Computed values

[DFT (PBEsol)] alpha-PbO2 (Pbcn), -1% biaxial strain in the (100) plane: volume = 14 A^3/atom [lab value: unstrained PbO2 (Pbcn): volume = 13.49 Å³/atom (diffraction)]
[PET-OMat-S (machine-learned potential)] sodium manganese dioxide (No. 2), (001) biaxial strain, ε = -2.4%: volume = 11 A^3/atom [lab value: unstrained NaMnO2 (C2/m): volume = 10.70 Å³/atom (diffraction)]
[SevenNet-l3i5+D3(BJ) (machine-learned potential)] Mo4SSe7 (P3m1), +1.6% biaxial strain in the (0001) plane: volume = 20 A^3/atom
[PBE+D3] In2GaAlSe6 (R3): volume = 24 A^3/atom
[r2SCAN meta-GGA] C4SiTa3 (No. 215): volume = 13 A^3/atom
[PET-OMAD-S (machine-learned potential)] tantalum phosphide (No. 109): volume = 15 A^3/atom
[DFT-LDA] mercury sulfide (No. 186): volume = 25 A^3/atom [lab value: HgS (F-43m): volume = 25.05 Å³/atom (diffraction)]
[PET-OMat-S (machine-learned potential)] AgBiLi2 (No. 225): volume = 19 A^3/atom [lab value: AgBiLi2 (F-43m): volume = 19.10 Å³/atom (diffraction)]
[DFT (PBEsol)] CdS3Zn2 (No. 156): volume = 21 A^3/atom
[DFT-LDA] cadmium telluride: volume = 33 A^3/atom [lab value: volume = 34.01 Å³/atom (diffraction)]
[DFT (PBE)] B1 zirconium nitride, (001) biaxial strain, ε = +1.5%: volume = 12 A^3/atom [lab value: unstrained ZrN (Fm-3m): volume = 11.99 Å³/atom (diffraction)]
[DFT (PBEsol)] hcp titanium, under 8 GPa pressure: volume = 16 A^3/atom [lab value: Ti (P63/mmc) at ambient pressure: volume = 17.64 Å³/atom (diffraction)]
[SevenNet-l3i5 (machine-learned potential)] BrLiNiO6 (No. 149): volume = 11 A^3/atom
[PET-OMat-S (machine-learned potential)] NbO8Ta2Ti (No. 47): volume = 12 A^3/atom
[MACE-MPA-0+D3(BJ) (machine-learned potential)] sodium antimonate (No. 161): volume = 12 A^3/atom [lab value: NaSbO3 (R-3): volume = 12.92 Å³/atom (diffraction)]
[SevenNet-0 (machine-learned potential)] Al4CoNi2Ru (No. 166): volume = 12 A^3/atom
[DFT (PBE)] Co2Nb3NiRu6 (No. 25), under 12 GPa pressure: volume = 13 A^3/atom
[MACE-MPA-0 (machine-learned potential)] Ir4ZnZr (No. 216), under 3 GPa pressure: volume = 16 A^3/atom
[DFT (PBE)] As6Fe6SrTb2 (No. 71): volume = 16 A^3/atom
[PBE+D3(BJ)] Hf3Zr2Se6Te4 (P3m1): volume = 26 A^3/atom
[r2SCAN meta-GGA] platinum: volume = 15 A^3/atom [lab value: volume = 15.09 Å³/atom (diffraction)]
[PET-OMAD-S (machine-learned potential)] InN7Sc5Y (No. 8): volume = 12 A^3/atom
[PET-OMat-S (machine-learned potential)] N5Nb2Ru2Zr (No. 44): volume = 11 A^3/atom
[DFT (PBEsol)] SiGe2Sb4 (P21/m): volume = 32 A^3/atom
[vdW-DF] hexagonal close-packed silver: volume = 19 A^3/atom [lab value: volume = 17.81 Å³/atom (diffraction)]
[r²SCAN+rVV10+SOC] BiInSeTe2 (No. 160): volume = 31 A^3/atom
[rev-vdW-DF2] AsNi6P3Sc (No. 187), under uniaxial strain of +2.4% in the [0001] direction: volume = 13 A^3/atom
[PET-OMAD-S (machine-learned potential)] MoS9W2 (No. 65): volume = 27 A^3/atom
[DFT (PBE)] ordered Ba0.5Sr0.5ZrO3 (No. 123): volume = 15 A^3/atom
[PET-OMat-S (machine-learned potential)] ordered MnHg0.5Cd0.5 (No. 225), under uniaxial strain of +2.4% in the [111] direction: volume = 18 A^3/atom
[GFN1-xTB (tight binding)] ordered In0.25Ga0.625Al0.125N (No. 156), (0001) biaxial strain, ε = -1.6%: volume = 14 A^3/atom
[DFT-LDA] ordered PbS0.2Se0.4Te0.4 (No. 44): volume = 29 A^3/atom